Computed values

Within HSE06, a neutral Hg vacancy in Tl2HgSiSe4 (I-42m) (32-atom cell) is found to have a theoretical widest band gap in the vicinity of the Fermi level of 1.427 eV and a theoretical highest occupied to lowest unoccupied eigenvalue gap of 0.000 eV.

rhombohedral BiCd2YO6 (R3) was studied in PBEsol (remark: doubtful: the result may have an error that comes from the set-up or the analysis), where its theoretical widest band gap in the vicinity of the Fermi level equals 1.590 eV.

A neutral Si vacancy in a sheet of SiTe2 (24-atom cell) was studied in HSE06, where its theoretical widest band gap in the vicinity of the Fermi level equals 1.900 eV and its theoretical highest occupied to lowest unoccupied eigenvalue gap equals 1.900 eV.

orthorhombic ordered Ga0.625Al0.375Sb (Cmm2) was studied in PBEsol, where its theoretical widest band gap in the vicinity of the Fermi level equals 0.387 eV and its theoretical highest occupied to lowest unoccupied eigenvalue gap equals 0.387 eV.

Within HSE06, a Hg_{Ga} center in tetragonal SnGa2MgAs4 (I-42m) (substituted fraction x = 1/10) is found to have a theoretical widest band gap in the vicinity of the Fermi level of 0.978 eV and a theoretical highest occupied to lowest unoccupied eigenvalue gap of 0.000 eV.

A Nb_{Ge} center in ilmenite-type zinc metagermanate (R-3) (doped with 25% niobium) was studied in HSE06, where its theoretical widest band gap in the vicinity of the Fermi level equals 3.153 eV, its theoretical highest occupied to lowest unoccupied eigenvalue gap equals 0.568 eV, its total magnetic moment per cell equals 1 μB and its largest local spin magnetic moment μ_spin equals 0.541 μB.

An atomically thin sheet of SbS2 was studied in HSE06 (remark: doubtful: the cell's symmetry or starting geometry may have kept it from a lower structure), where its theoretical widest band gap in the vicinity of the Fermi level equals 2.188 eV and its theoretical highest occupied to lowest unoccupied eigenvalue gap equals 2.188 eV.

Within SOGGA, monoclinic Pb6S2Se3Te (C2/m) is found to have a theoretical widest band gap in the vicinity of the Fermi level of 0.220 eV and a theoretical highest occupied to lowest unoccupied eigenvalue gap of 0.220 eV.

A F_{i}⁰ center in monoclinic MnZnAc2O6 (C2/m) (30 atoms/cell) was studied in r2SCAN+rVV10, where its theoretical widest band gap in the vicinity of the Fermi level equals 0.887 eV and its theoretical highest occupied to lowest unoccupied eigenvalue gap equals 0.817 eV.

Within PBEsol, Cs4Tl2Rh2BrCl11 (P4mm) (far pair) is found to have a theoretical widest band gap in the vicinity of the Fermi level of 1.297 eV and a theoretical highest occupied to lowest unoccupied eigenvalue gap of 1.297 eV.

La3CuGeS7 (P63) was studied in PBEsol0, where its theoretical widest band gap in the vicinity of the Fermi level equals 3.294 eV and its theoretical highest occupied to lowest unoccupied eigenvalue gap equals 3.294 eV. In the lab, it shows a band gap of 2.57 eV.

rhombohedral Bi2ScNaO6 (R3) was studied in SCAN, where its theoretical widest band gap in the vicinity of the Fermi level equals 2.102 eV and its theoretical highest occupied to lowest unoccupied eigenvalue gap equals 1.061 eV.

Within CAM-B3LYP, 8H-zinc(II) sulfide is found to have a theoretical widest band gap in the vicinity of the Fermi level of 6.138 eV and a theoretical highest occupied to lowest unoccupied eigenvalue gap of 6.138 eV. Experimentally, it has a band gap of 3.83 eV (8H).

Al substituting for In (site 4 of 6) in In3GaSe2S2 (P3m1) (1 in 18) was studied in r2SCAN+D3(BJ)-ATM, where its theoretical widest band gap in the vicinity of the Fermi level equals 1.006 eV and its theoretical highest occupied to lowest unoccupied eigenvalue gap equals 1.006 eV.

Within HSE06, an Y_{Sn} center in orthorhombic calcium orthostannate (Ca2SnO4) (Pbam) (substituted fraction x = 1/4) is found to have a theoretical widest band gap in the vicinity of the Fermi level of 3.592 eV, a theoretical highest occupied to lowest unoccupied eigenvalue gap of 0.868 eV, a total magnetic moment per cell of 1 μB and a largest local spin magnetic moment μ_spin of 0.362 μB. Experimentally, undoped Ca2SnO4 (Pbam) has a band gap of 5.05 eV.

An Al_{Zn} center (site 1 of 2) in trigonal Zn2CdMgSe4 (P3m1) (substituted fraction x = 1/8) was studied in LDA, where its theoretical widest band gap in the vicinity of the Fermi level equals 0.670 eV and its theoretical highest occupied to lowest unoccupied eigenvalue gap equals 0.000 eV.